Calculations on the (01-2) Ti5AuMg4O16 surface in P1, No. 1 with r2SCAN (remark: may be polar) yield a surface energy of 0.98 J/m2. With optB86b-vdW, we obtain for Pb2IBrF2 in P4mm, No. 99 a density of 7.54 g/cm³ and an energy above competing phases of 4 meV/atom. With an estimate of Ce³⁺'s light (r²SCAN+U ΔSCF and a learned potential's force constants), we obtain for LaTeI in Pmmn, No. 59 an estimated Stokes shift of Ce³⁺ of 0.19 eV and an estimated width of each of Ce³⁺'s two emission bands at 300 K of 167 meV. Calculations on orthorhombic GeS in Pnma (no spin) with r²SCAN+rVV10 yield a density of 4.12 g/cm³ and a cohesive energy of 3.85 eV/atom. In the lab, GeS (Pnma) shows a cohesive energy of 715 kJ/mol (heats of formation). In the lab, GeS (orthorhombic, Pnma) shows a density of 4.24 g/cm³. With LDA, we obtain for W31Cd in Fm-3m a formation energy of 0.07 eV/atom. Calculations on chalcopyrite GaAgTe2 with r²SCANh yield a volume of 30.6 Å³/atom. In the lab, GaAgTe2 (I-42d) shows a volume of 29.51 Å³/atom (diffraction). Calculations on Ga2ZnGeN4 in Pmn2_1, No. 31 with a search for surface states (r²SCAN) (remark: may differ on a face or cut of like energy) yield a calculated part of the gap that surface states fill of 0.13 eV, a calculated reach of filled surface states into the gap of 0.10 eV and a calculated reach of empty surface states into the gap of 0.03 eV. Calculations on orthorhombic ScLaO3 in Pnma, No. 62 with G0W0@r²SCAN yield a calculated excess of the least direct gap over the band gap by G0W0, before the exciton of 0.00 eV. With r²SCAN+rVV10, we obtain for ordered HgTe0.2S0.8 in P3m1, No. 156 (remark: with most of the surface rearranged) a flatness of the equilibrium shape of 1 and a mean surface energy of the equilibrium shape of 0.28 J/m². Calculations on Pd2CsF5 in Imma, No. 74 with r2SCAN yield a density of 5.32 g/cm³, an energy above competing phases of -9 meV/atom and a cohesive energy of 3.54 eV/atom. With HSE06, we obtain for Li2ZnSiS4 in Pc a calculated least direct gap of 4.68 eV. Calculations on PdTb2Ge2 in C2/m, No. 12 with r²SCAN+rVV10, for its lowest face yield a surface energy of 1.16 J/m² and a work function of 3.22 eV.